1. Ti3Ru5Al4 (Pmm2): MACE-MPA-0 (machine-learned potential) lowest zone-center optical phonon frequency (negative if imaginary) -60.94 cm^-1
2. Br3 Cu1 (R3̄m), cell parameters taken from AgBr₃: r2SCAN meta-GGA computed bandgap energy 0.00 eV
3. Al1 B3 N4 (Imm2): r2SCAN+D3(BJ) a 2.631 Å, unit-cell edge length b 13.36 Å, lattice constant c 4.689 Å, density 2.326 g/cm3, average nearest-neighbour interatomic distance 1.495 Å
4. Cu7 Sn3 (C2/m): DFT (PBEsol) V/N 14.6 Å3/atom
5. SrNiPdGeSi (Pma2): MACE-MPA-0 (machine-learned potential) lowest zone-center optical phonon frequency (negative if imaginary) 52.05 cm^-1
6. Ba2 P2 Tl1 (Cmc2₁): optB88-vdW (remark: doubtful) average DOS within approximately ±0.2 eV of the Fermi level 0.314 states/eV per atom
7. La2GaAl2Pb (P-6m2): LAK average DOS within approximately ±0.2 eV of the Fermi level 0.378 states/eV per atom
8. Y6IrO12 (R-3), +4.5% uniaxial strain along [0001], other dimensions held: DFT (PBEsol) magnetic moment 0.16 μB per atom
9. Al5 N2 P2 Sb1 (I4̄m2): PET-OMat-S (machine-learned potential) V/N 17.3 Å3/atom
10. Fe1 Ir3 (P6₃/mmc): PET-OMat-S (machine-learned potential) (remark: not the ground state) formation energy -0.05 eV per atom
11. Al2 Ba1 Hf1 O6 (R32): WC harmonic average of the effective mass of holes over crystal directions 1.044 m_e
12. Cu3 Ni1 Ti12 (I4/mmm): r2SCAN+rVV10 formation energy -0.09 eV per atom
13. Nb2 Si2 Ta1 (P4/mbm), -0.8% biaxial strain parallel to (110): r2SCAN meta-GGA strain along the (110) plane normal 0.547 %
14. Bi1 Cr1 S2 (R3̄m): r2SCAN meta-GGA magnetic moment 0.00 μB per atom
15. Al1 Ga1 O3 (C2/c), +1.6% biaxial strain parallel to (001): SOGGA harmonic average of the effective mass of holes over crystal directions 2.055 m_e
16. Li2 Mg1 S6 Y3 (C2/m): r2SCAN meta-GGA V/N 19.9 Å3/atom
17. Cr1 N5 Nb3 Zr1 (Imm2): SevenNet-l3i5 (machine-learned potential) formation energy -0.95 eV per atom
18. Ge2 La1 Mn2 N1 (Cmmm): DFT (PBEsol) a 5.652 Å, unit-cell edge length b 5.658 Å, lattice constant c 5.515 Å, density 7.683 g/cm3, average nearest-neighbour interatomic distance 2.294 Å
19. CdAl₂O₄ (cadmium aluminum oxide) (P4̄2m), cell parameters taken from CdGa₂O₄: MACE-MPA-0 (machine-learned potential) elastic stiffness c44 44.31 GPa, Poisson's ratio from the Hill-averaged bulk and shear moduli 0.252, polycrystalline longitudinal sound velocity 6.133 km s⁻¹, speed of sound (shear waves, polycrystal) 3.529 km s⁻¹, elastic Debye temperature θD 476.4 K
20. ordered Cd₀.₇₅Hg₀.₂₅Se (Pmm2): r2SCAN meta-GGA computed Eg^dir 0.543 eV
21. Cu2GeSTe2 (Imm2), +2.25% shear strain between [100] and [010]: HSE06 hybrid DFT computed bandgap energy 0.00 eV
22. 3R-copper indium oxide, ε_[11̄00] = -1.5%, uniaxial: DFT (PBEsol) (remark: doubtful) orientationally averaged electronic relative permittivity εr,∞ 5.522, long-wavelength refractive index n∞ averaged over polarisation directions 2.350
23. Ag1 Lu1 Pb1 (P6₃mc): AM05 average DOS within approximately ±0.2 eV of the Fermi level 0.167 states/eV per atom
24. bcc copper, P = 2 GPa: r2SCAN meta-GGA V/N 11.3 Å3/atom [expt.: Cu (Fm-3m) at ambient pressure: volume = 11.60 Å³/atom (diffraction)]
25. Cd4 S3 Se2 Sn1 (I4/mmm), P = 1 GPa: DFT (PBEsol) average DOS within approximately ±0.2 eV of the Fermi level 0.135 states/eV per atom
26. K2 S7 Se1 Sn4 (P1), +3% biaxial strain parallel to (010): PET-OMAD-S (machine-learned potential) V/N 30.6 Å3/atom
27. Au4 In1 Sb3 (Cmmm), -0.75% biaxial strain parallel to (010): r2SCAN meta-GGA V/N 22.8 Å3/atom
28. rhombohedral barium titanium oxide: HSE06 hybrid DFT (remark: doubtful: it includes the strain energy of another functional's geometry) formation energy -3.28 eV per atom [expt.: BaTiO3 (P4mm): formation enthalpy = -1659.8 kJ/mol (298 K)]
29. Ag1 N1 O1 Zr1 (P4/mmm), P = 10 GPa: revTPSS average DOS within approximately ±0.2 eV of the Fermi level 0.220 states/eV per atom, Fermi velocity averaged over the Fermi surface 6.577 10⁵ m/s
30. Cu1 Te8 V4 (F4̄3m): DFT-LDA magnetic moment 0.45 μB per atom
31. ordered Sb₂S₁.₅Se₁.₅, 2D form, strained +4% along both in-plane axes: PET-MAD-S 1.6+D3(BJ) (machine-learned potential) strain energy 13.18 meV atom⁻¹, avg. in-plane σ2D (tension > 0) 1.317 N/m
32. MoIr3 (I4/mmm): SevenNet-0 (machine-learned potential) elastic stiffness c44 134.1 GPa, Poisson's ratio from the Hill-averaged bulk and shear moduli 0.371, polycrystalline longitudinal sound velocity 4.792 km s⁻¹, speed of sound (shear waves, polycrystal) 2.169 km s⁻¹, elastic Debye temperature θD 296.7 K